First-principles data

We ran GGA-PBEsol on orthorhombic Zr₄RuRh₃ [Amm2] and found that its volume is 17 Å³/atom.
We ran HSE06+D3 on rhombohedral MgS₂C₂O₆F₆ [R-3] and found that its volume is 13 Å³/atom.
When monoclinic carborundum [Cm] is calculated with non-SCC DFTB (tight binding) (remark: doubtful: it relaxed to a cell whose proportions differ from the given one's by over 8%), the volume is 12 Å³/atom. When SiC (24-layer polytype, R3m) is measured, the volume is 10.37 Å³/atom (diffraction).
We ran GGA-PBEsol on Fr4RbBr5 [Immm] and found that its volume is 48 Å³/atom.
When hexagonal Y₃NiIn₂Ga₃ [P-62m] is calculated with r²SCAN, the volume is 21 Å³/atom.
When rhombohedral ordered Mg₀.₅Cd₀.₅Te [R3m] is calculated with r²SCAN, the volume is 35 Å³/atom.
When IrPTe [Pca21] is calculated with GGA-PBEsol, the volume is 18 Å³/atom.
We ran GGA-PBEsol on orthorhombic Ti₃NbNiCu₃ [Pmm2] and found that its volume is 14 Å³/atom.
We ran r2SCAN-L on orthorhombic Mg₃AlSc₂Cd₂ [Immm] and found that its volume is 21 Å³/atom.
We ran r²SCAN on orthorhombic Ca₂Nb₄Ir₃Pt [Amm2] and found that its volume is 21 Å³/atom.
We ran GGA-PBEsol on tetragonal BaYPt₂ [P4/mmm] and found that its volume is 23 Å³/atom.
We ran r²SCAN on trigonal SnAu₂InBi [P3m1] and found that its volume is 28 Å³/atom.
When tetragonal Cu₂MnSiS₄ [I-42m] is calculated with BEEF-vdW, the volume is 19 Å³/atom.
We ran GGA-PBEsol on CdHg4S2Se3 [I-4m2] and found that its volume is 27 Å³/atom.
When hexagonal Mn₂Co₂SiGe [P-6m2] is calculated with GGA-PBEsol, the volume is 11 Å³/atom.
We ran r²SCAN on Y4Ge2N [I4/mmm] and found that its volume is 23 Å³/atom.
We ran SG4 on hexagonal Ti₆CuSe₂ [P-62m] and found that its volume is 15 Å³/atom.
We ran WC on cubic barium yttrium oxide [Fd-3m] and found that its volume is 17 Å³/atom.
When rhombohedral dimolybdenum trioxide [R-3c] is calculated with GGA-PBEsol, the volume is 10 Å³/atom.
We ran EAM (force field) on monoclinic TiAl₅ [C2/m] and found that its volume is 17 Å³/atom.
When tetragonal CuAlTeS [P-4] is calculated with PET-MAD-S 1.6+D3(BJ) (machine-learned potential), the volume is 22 Å³/atom.
When Ba2CaMgCd2P2As2 [Cm] is calculated with GGA-PBEsol, the volume is 25 Å³/atom.
We ran rev-vdW-DF2 on trigonal PS₂ [P-3m1] and found that its volume is 18 Å³/atom.
We ran SevenNet-l3i5 (machine-learned potential) on LiBaBiCl6 [P312] and found that its volume is 31 Å³/atom.